Calculated properties

Crystal, Symmetry, System, Method, Remark, Result, experiment
Ta5As4, I4/m, -, PET-OMAD-S (machine-learned potential), -, mean atomic volume 18.1 A^3/atom, volume 18.29 Å³/atom (diffraction)
WMo3STe7, Pm, "[010], [001] shear strain component = +2.25%", r²SCAN+D3(BJ), -, density of states within about 0.4 eV of the Fermi energy 0.282 states/eV per atom; elastic strain energy 0.912 meV per atom; tangential stress 0.518 GPa, -
CdZnW2O8, P2, -3% isotropic strain within the (001) plane, vdW-DF-cx, doubtful, hole conductivity effective mass (directional harmonic mean) 1.335 m0, -
YGe2SbTe5, P3m1, -, rev-vdW-DF2, -, D_calc 6.057 g/cm^3; average nearest-neighbour interatomic distance 2.980 angstrom; unit-cell parameter a 4.276 angstrom; c-axis lattice parameter 17.21 angstrom; average Y-site bond length (6 nearest neighbors) 3.071 angstrom, -
CsBiF6, R-3, "[1-100], [0001] shear strain component = +5.4%", HSE06@PBE, doubtful: the cell may not be fully relaxed, computed electronic band gap 5.04 eV, -
cubic NbC, -, +2.25% isotropic strain within the (001) plane, DFT-LDA, -, computed electronic band gap 0.00 eV, "unstrained NbC (Fm-3m): band gap 0 eV (a metal, no gap)"
TaZr4Ti3Si8, Pm, -, MACE-MPA-0 (machine-learned potential), -, bulk modulus B 155 GPa, -
MnCoNi2, Pmmm, uniaxial strain ∥ [001]: -4.5%, MEAM (force field), -, mean atomic volume 11.1 A^3/atom, -
L10 TiAl, -, -1.2% isotropic strain within the (100) plane, DFT-LDA, -, frequency of the lowest Γ-point optical mode (negative values denote imaginary frequencies) 279.7 cm⁻¹, -
LuNi5, P6/mmm, -1.2% biaxial strain in the (11-20) plane, WC, -, density of states within about 0.2 eV of the Fermi energy 1.014 states/eV per atom; spin polarisation of the electronic states near the Fermi level -20.13 %; largest atomic spin magnetic moment 0.330 μ_B, -
Cu2O, Pn-3m, -, PBE+D3, -, frequency of the lowest Γ-point optical mode (negative values denote imaginary frequencies) 57.58 cm⁻¹, -
Sn9C, Cm, -, PET-OMAD-S (machine-learned potential), -, "G_VRH 17.36 GPa; VRH Young's modulus 46.49 GPa; Voigt-Reuss-Hill Poisson ratio ν_VRH 0.339; polycrystalline longitudinal sound velocity 3.446 km/s; speed of sound (shear waves, polycrystal) 1.702 km/s; Debye temperature (elastic) 183.2 K", -
AlB2P3, P3m1, -, r2SCAN meta-GGA, "doubtful: the average over energy may be far from the value at the Fermi level itself, and can even change the other way", density of states within about 0.4 eV of the Fermi energy 0.189 states/eV per atom, -
HfTa4W2C7, R3m, -, DFT (PBEsol), -, E_f -0.50 eV atom⁻¹, -
PdNiSi2, Pmn2_1, "+1% [001] uniaxial strain, lateral dimensions fixed", r2SCAN meta-GGA, "doubtful: the average over energy may be far from the value at the Fermi level itself, and can even change the other way", density of states within about 0.2 eV of the Fermi energy 0.281 states/eV per atom, -
Sr2Cu2CrO5, Immm, -, PBE+U, -, unit-cell parameter a 3.436 angstrom; b lattice parameter 4.012 angstrom; c-axis lattice parameter 19.00 angstrom, -
Pd6Li6Zn2SnGe, Fmm2, -, PET-OMat-S (machine-learned potential), -, mean atomic volume 14.9 A^3/atom, -
CuAg, Pm-3m, -, r2SCAN meta-GGA, without LO-TO splitting, maximum zone-center phonon frequency (no LO-TO splitting) 190 cm⁻¹, -
MoVS4, P-6m2, -, DFT (PBE), -, magnetic moment 0.14 μ_B/atom, -
Be5Fe2Al4, C2/m, -, DFT (PBE), -, mean atomic volume 11.3 A^3/atom, -
W2Se3Te, -, "atomically thin sheet, in-plane ε_xx = ε_yy = +3.2%", DFT (PBE), doubtful, E_vac − E_VBM 4.90 eV, -
ScN, P6_3/mmc, -, rev-vdW-DF2, -, E_f -1.87 eV atom⁻¹, ScN (Fm-3m): formation enthalpy -75 kcal/mol (298 K)
Cd4Si3GeN8, P1, -, SevenNet-0+D3(BJ) (machine-learned potential), -, frequency of the lowest Γ-point optical mode (negative values denote imaginary frequencies) 88.14 cm⁻¹, -
Mn2As, P4/nmm, -2.4% uniaxial strain along [110], DFT (PBEsol), -, mean atomic volume 12.9 A^3/atom, unstrained Mn2As (P4/nmm): volume 14.86 Å³/atom (diffraction)